First-principles data

We ran r²SCAN on La3Ag2In (P4/mmm) and found that its average volume per atom is 28.8 Å³ per atom.
We ran r²SCAN on Nd2Tl (P63/mmc) and found that its average volume per atom is 31.0 Å³ per atom. When Nd2Tl (P63/mmc) is measured, the volume is 29.84 Å³/atom (diffraction).
We ran r²SCAN on the potassium thallium tin oxide K2Tl2SnO6 (C2/m, no. 12) and found that its average volume per atom is 16.4 Å³ per atom.
We ran r²SCAN on CaIO2Sb (Cmcm, no. 63) and found that its average volume per atom is 20.6 Å³ per atom.
When the lanthanum osmium platinum bromide La4OsPtBr2 (P2/m, no. 10) is calculated with r²SCAN+rVV10, the average volume per atom is 29.7 Å³ per atom.
When Sc2Cr2Si2C (C2/m) is calculated with r²SCAN, the average volume per atom is 14.5 Å³ per atom.
When the strontium tin antimonide SrSnSb2 (I4/mcm, no. 140) is calculated with r²SCAN+rVV10, the average volume per atom is 31.0 Å³ per atom.
We ran r²SCAN on the ruthenium copper silicide Ru5CuSi4 (P4/mmm, no. 123) and found that its average volume per atom is 12.4 Å³ per atom.